## Al9MoNbTa (space group #42), neutral H_i defect, vs. pure elements, 36 atoms/cell
PBEsol results
formation energy E_f: 0.95 eV

## Co3Ni4W (space group #139), neutral V_W defect, vs. pure elements, 32 atoms/cell
optPBE-vdW results
remark: doubtful: it includes the strain energy of another functional's geometry
formation energy E_f: 1.27 eV

## ordered Ta0.75Nb0.25Ni (space group #107)
PBEsol results
volume per atom: 14.1 Å3/atom

## CaCoPdGe2 (space group I-4m2)
vdW-DF-cx results
electronic density of states near the Fermi level (within about 0.4 eV): 0.654 states/eV per atom
spin polarization around the Fermi energy: -5.78 %
highest spin magnetic moment among all atomic sites: 0.704 μ_B

## GaHSiSr (space group #156), (11-20)-oriented surface, film thickness 6.2 Å
TASK results
remark: doubtful
E_vac − E_F: 3.67 eV

## Cd4SeTe3 (space group Amm2)
PET-OMAD-S+D3(BJ) (machine-learned potential) results
K_0: 47 GPa

## Hg2U (space group #191), (11-20)-oriented surface, film thickness 10.1 Å
MS-B86bl results
E_vac − E_F: 3.86 eV

## pyrochlore-type indium disilicate
SevenNet-0 (machine-learned potential) results
volume per atom: 9.9 Å3/atom
lab value: In2Si2O7 (C2/m): volume = 11.89 Å³/atom (300 K, diffraction)